Simulation summary

LaO3Sc (#12) | MACE-MPA-0+D3(BJ) (machine-learned potential) | atomic volume: 14.5 Å³ per atom; vs experiment: LaO3Sc (Pnma): volume 13.31 Å³/atom (diffraction)